Simulation summary

crystal & symmetry & system & theory & result & observed \\
\hline
TlYS₂ & R3̄m, #166 & - & HSE06+D3 & computed VBM–CBM gap 1.99 eV & - \\
Pd3Pt3BBi2 & P-62m & - & r²SCAN & atomic volume 16.6 Å³ per atom & - \\
Mg₂CdZnO₄ & I4̄2m, #121 & - & HSE06 & net magnetic moment μ 0.00 Bohr magnetons per atom & - \\
TaRh3Al2 & P4/mmm & (001) surface & r²SCAN & surface energy γ 2.72 J/m2 & - \\
L21 ScCo₂Si & - & (110) facet & r²SCAN & surface energy γ 1.82 J/m2 & - \\
Cs4In3AlTe8 & Cc & (111) surface & r²SCAN+rVV10 & surface energy γ 0.32 J/m2 & - \\
CaMnSiO₅ & C2/c, #15 & (100) facet, on: cation & r²SCAN & cation-site H₂O adsorption energy -0.92 eV; cation-site NH₃ adsorption energy -1.32 eV; ΔΔE_ads(H₂O − NH₃) at a metal/metalloid ion site 0.40 eV & - \\
CaSe2 & Pa-3 & - & r²SCAN+rVV10 & atomic volume 27.9 Å³ per atom & - \\
Ac₄Ni₃Ir & Pmm2, #25 & - & r²SCAN & formation energy from the elements -0.32 eV per atom & - \\
GdBeAlO₄ & Pnma, #62 & - & HSE06 & computed Eg (direct) 6.36 eV & - \\
ZnAl₂GeN₄ & I4̄2m, #121 & - & r²SCAN & formation energy from the elements -0.97 eV per atom & - \\
Th₄Ge₃Bi & Pm3̄m, #221 & (100) facet & r²SCAN+rVV10 & surface energy γ 0.91 J/m2 & - \\
Co₃SiN₄ & Pmn2₁, #31 & (210) facet & r²SCAN & vacuum work function 5.09 eV & - \\
HfTiTc2 & Fm-3m & - & r²SCAN & bulk modulus K 205 GPa & - \\
MnCu7 & Fm-3m & - & r²SCAN & ρ 8.72 g/cc; decomposition energy (negative if stable) 37 meV/atom; cohesive energy 3.80 eV per atom; D(EF) 0.33 per eV per atom & - \\
Y₂Al₂C₃ & R3̄m, #166 & start: HSE06 & GW (G0W0@HSE06) & computed VBM–CBM gap 0.36 eV & - \\
GaS2 & P-1 & - & r²SCAN+rVV10, without spin-orbit coupling, averaged at 300 K, over all directions & direction-averaged hole mass 2.85 mₑ & - \\
La₂Pd₆B & R3̄m, #166 & (101̄1) facet & r²SCAN & vacuum work function 3.88 eV & - \\
LaNi₃Ge₃ & C2/m, #12 & (114̄) facet, treated as non-magnetic & r²SCAN & vacuum work function 4.17 eV & - \\
Cs₅Ga₂Al₃Te₁₀ & I4/mcm, #140 & - & r²SCAN+rVV10 & bulk modulus K 21 GPa & - \\
Li3VO4 & Pmn21 & - & GGA-PBEsol & net magnetic moment μ 0.00 Bohr magnetons per atom & - \\
ZnHfN₂ & P3m1, #156 & - & r²SCAN+rVV10 & ρ 9.44 g/cc; decomposition energy (negative if stable) -66 meV/atom; cohesive energy 5.72 eV per atom & - \\
Nb₂FeAl₃ & P4₃32, #212 & - & r²SCAN & root-mean-square Fermi speed ⟨v_F²⟩^(1/2) 1.06 10⁵ m/s; a-axis plasma energy ħω_p 1.02 eV; plasma frequency for light polarized along b 1.02 eV; c-axis plasma frequency 1.02 eV & - \\
CaSbAsO₆ & P312, #149 & - & r²SCAN+rVV10 & shear modulus μ 65 GPa; Young's modulus 167 GPa & - \\
Hf2N2Te & P42/nmc & - & r²SCAN & ρ 8.88 g/cc; cohesive energy 6.57 eV per atom & - \\
As₂S₅ (arsenic pentasulfide) & Fdd2, #43 & - & G0W0 with spin-orbit coupling & computed VBM–CBM gap 3.47 eV & As2S5 (amorphous): optical gap 2.2 eV (optical absorption edge) \\
SbTe₂ & C2/m, #12 & - & r²SCAN+rVV10 & computed Eg (direct) 0.59 eV & - \\
Pd₂ZnSi & P2₁, #4 & (121̄) facet & r²SCAN & surface energy γ 1.30 J/m2 & - \\
fcc lanthanum & Fm3̄m, #225 & (100) facet & r²SCAN & surface energy γ 0.72 J/m2 & - \\
Li₂Ba₂SrCaSi₂N₆ & C2/c, #15 & - & an estimate of Ce³⁺'s light (r²SCAN+U ΔSCF and a learned potential's force constants, scaled to measurement) & predicted energy of the 5d–4f luminescence of Ce³⁺ 0.82 eV & - \\
Al₄GeO₈ & C2/m, #12 & - & HSE06 & computed VBM–CBM gap 5.95 eV & - \\
ordered RuGa₀.₅Al₀.₅ & Fm3̄m, #225 & (110) facet & r²SCAN & surface energy γ 2.18 J/m2 & - \\